Simulation summary

BePr$_{3}$PTe$_{4}$ (P$\bar{4}$3m, no. 215) by PET-OMat-S (machine-learned potential) → mean atomic volume 34 A^3/atom
Sr3SnZr2O9 (Cmmm), at 12 GPa by PBEsol → mean atomic volume 13 A^3/atom
defect chalcopyrite cadmium gallium selenide, biaxially strained by +1.5% in the (001) plane by PBEsol → mean atomic volume 26 A^3/atom [experiment: unstrained CdGa2Se4 (I-4): volume = 25.28 Å³/atom (diffraction)]
InAl$_{2}$PAs$_{2}$ (I$\bar{4}$m2, no. 119) by r²SCAN → mean atomic volume 24 A^3/atom
WAlN$_{2}$ (P3m1, no. 156) by r²SCAN → mean atomic volume 11 A^3/atom
Pd (Im-3m) by r²SCAN → mean atomic volume 15 A^3/atom [experiment: Pd (Fm-3m): volume = 14.71 Å³/atom (diffraction)]
Ag$_{2}$CuHgAs$_{2}$S$_{6}$ (P1, no. 1) by PET-OMat-S (machine-learned potential) → mean atomic volume 22 A^3/atom
CuSn$_{4}$ (Ccce, no. 68), biaxially strained by -3% in the (010) plane by r²SCAN (remark: doubtful) → mean atomic volume 24 A^3/atom
B6N5As (R32), at 4.5 GPa by GFN1-xTB (tight binding) → mean atomic volume 9 A^3/atom
NbW3CN3 (P3m1) by PBEsol → mean atomic volume 10 A^3/atom
Mg$_{3}$InGaO$_{6}$ (R3m, no. 160), [0001] axis strained uniaxially by -4.5% by MACE-MPA-0 (machine-learned potential) → mean atomic volume 12 A^3/atom
Mg$_{2}$Sn$_{2}$Se$_{3}$S (I4/mmm, no. 139), pressurized to 1 GPa by LDA → mean atomic volume 22 A^3/atom